Simulation summary

* FeB2 (iron diboride) [Pnma, No. 62]: PET-OMat-S+D3(BJ) (machine-learned potential) min. optical phonon freq. at Γ (imag. as negative) 222.1 1/cm
* HfCu3O4 [P2/m, No. 10], under 1.5 GPa: WC DOS within ~0.2 eV of EF 0.284 states/eV per atom, spin polarization near EF -52.22 %, largest on-site spin moment 0.510 μ_B
* Re3Mn3In2C2 [P-4m2, No. 115], (001) plane strained biaxially by -1.5%: GGA-PBE (remark: not the ground state) DOS within ~0.2 eV of EF 0.772 states/eV per atom, spin polarization near EF -10.06 %, largest on-site spin moment 2.153 μ_B
* Li3SrAlTe4 [P-43m, No. 215]: GGA-PBE (remark: without LO-TO splitting) top zone-centre optical mode 363 1/cm
* PtBi2 [P31m], -1.2% biaxial strain in the (0001) plane: PET-MAD-S 1.6 (machine-learned potential) volume per atom 26.3 Å³ per atom [measured: unstrained PtBi2 (Pa-3): volume 25.09 Å³/atom (diffraction)]
* Ti3GeO8 [P3m1, No. 156], +2% equibiaxial strain in (11-20), other strain components zero: revTPSS computed bandgap energy 3.46 eV
* TiSO5 [Pnma, No. 62], (001) plane strained biaxially by -0.8%: PET-OMAD-S (machine-learned potential) strain energy Es 0.981 meV atom⁻¹, mean in-plane normal stress in the tension-positive convention -1.448 GPa
* scheelite-type cerium(IV) germanate: HSE03 computed bandgap energy 3.07 eV
* scheelite-type thorium germanate, (001) plane strained biaxially by -0.75%: PET-OMat-S (machine-learned potential) volume per atom 12.9 Å³ per atom [measured: unstrained ThGeO4 (I41/amd): volume 14.24 Å³/atom (diffraction)]
* LaAlO3 (lanthanum aluminate) [P3m1, No. 156]: GGA-PBEsol (remark: doubtful: the cell is unstable against strain in DFT) elastic stiffness coefficient c11 149.5 GPa, elastic stiffness coefficient c12 160.5 GPa, elastic stiffness coefficient c13 67.94 GPa, elastic stiffness coefficient c33 89.90 GPa, elastic stiffness coefficient c44 30.12 GPa
* ordered Rb0.5Li1.5O [P-3m1, No. 164]: PBE0 computed bandgap energy 3.88 eV
* Ag4PdNiSn2 [Pm, No. 6], (001) plane strained biaxially by +2%: SevenNet-0 (machine-learned potential) volume per atom 17.8 Å³ per atom
* BiCoS3 [P4mm, No. 99]: GGA-PBE DOS within ~0.2 eV of EF 0.790 states/eV per atom
* ordered InP0.5As0.5 [P-4m2, No. 115], (100) plane strained biaxially by +1%: r²SCAN+D3(BJ) computed bandgap energy 0.56 eV
* CSi7 [Pm], -4.5% uniaxial strain along [100], other dimensions held: r2SCAN meta-GGA DOS within ~0.2 eV of EF 0.064 states/eV per atom, strain energy Es 32.35 meV atom⁻¹, uniaxial tensile stress (negative in compression) -13.67 GPa
* In5AlN2Sb4 [P3m1]: GGA-PBE crystal density 5.511 g/cm³, mean distance to the closest neighbouring atom 2.488 Å, a-axis lattice constant 4.268 Å, c-axis length 21.32 Å, average of the 4 shortest interatomic distances from the N site 2.374 Å
* CoPtPdNi [Pmmm, No. 47]: EAM (force field) K0 209 GPa
* La2YScO6 [Amm2, No. 38]: GGA-PBEsol computed direct band gap 3.620 eV
* In5PAs2Sb2 [Cm, No. 8], (010) plane strained biaxially by -2.4%: r2SCAN meta-GGA computed bandgap energy 0.26 eV
* In3GaSb4 [P-43m]: GGA-PBE volume per atom 34.9 Å³ per atom
* Ag2MgHgAs2S6 [P1, No. 1], [100] axis strained uniaxially by +1.5%: GGA-PBEsol computed bandgap energy 1.25 eV
* Li2HfMoO6 [R3, No. 146], (0001) plane strained biaxially by -1.6%: revPBE volume per atom 11.7 Å³ per atom
* Cu3NbTe2S2 [Cmm2, No. 35], with the lattice vectors of Cu3NbSe2S2: rSCAN computed bandgap energy 1.11 eV
* InGa6AlN8 [Cm, No. 8], [100] axis strained uniaxially by -1.5%: HSE06@PBE computed direct band gap 2.851 eV
* Ni6CuO8 [Fm-3m, No. 225]: PBE+U ΔEf -1.13 eV atom⁻¹
* AgYO2 [P6_3/mmc, No. 194], (11-20) plane strained biaxially by -1.5%: r2SCAN meta-GGA computed direct band gap 3.376 eV
* Li2TeO3 [Cc], +1% biaxial strain in the (100) plane: PBE0@PBE computed bandgap energy 4.49 eV
* ordered VSe0.75Te1.25 [P3m1, No. 156]: DFT-LDA magnetization M 0.17 μ_B/atom
* Ga2NP [P3m1], on the lattice of Al2NP: PET-OMAD-S (machine-learned potential) min. optical phonon freq. at Γ (imag. as negative) 87.93 1/cm
* Ba3SeTe2 [P-6m2, No. 187]: GGA-PBEsol elastic stiffness coefficient c33 64.99 GPa, elastic stiffness coefficient c44 20.99 GPa
* Nb6AsP5 [C2, No. 5], +3% strain along the [100] axis, no transverse cell relaxation: CHGNet 0.3.0 (machine-learned potential) strain energy Es 11.43 meV atom⁻¹, uniaxial tensile stress (negative in compression) 6.827 GPa
* CoNiSi4 [C2/m, No. 12]: r2SCAN meta-GGA DOS within ~0.4 eV of EF 0.167 states/eV per atom